DFT results

When chalcopyrite CdSnP2 [I-42d] is calculated with PET-OMAD-S (machine-learned potential), the mean atomic volume is 25 Å3/atom.
When AlClSe [P$\bar{1}$] is calculated with HSE06+D3, the mean atomic volume is 28 Å3/atom.
We ran PBEsol on Al$_{6}$As$_{2}$PSb$_{3}$ [P3m1] (-0.75% biaxial strain parallel to (0001)) and found that its mean atomic volume is 25 Å3/atom.
We ran PET-OMAD-S (machine-learned potential) on Al$_{2}$AsSb [P$\bar{4}$m2] and found that its mean atomic volume is 26 Å3/atom.
We ran PET-OMAD-S (machine-learned potential) on Ag$_{2}$Al$_{2}$La [I4/mmm] (remark: doubtful: it relaxed to a cell whose proportions differ from the given one's by over 8%) and found that its mean atomic volume is 21 Å3/atom.
When Ga$_{2}$MnPt$_{3}$ [P$\bar{3}$m1] is calculated with r2SCAN (remark: not the ground state), the mean atomic volume is 15 Å3/atom.
When HfCu4Zn [F-43m] is calculated with LDA, the mean atomic volume is 13 Å3/atom.
When chalcopyrite CuInS2 [I-42d] (+3% biaxial strain in the (001) plane) is calculated with SOGGA, the mean atomic volume is 21 Å3/atom. As measured, unstrained CuInS2 (I-42d) has a volume of 21.04 Å³/atom (diffraction).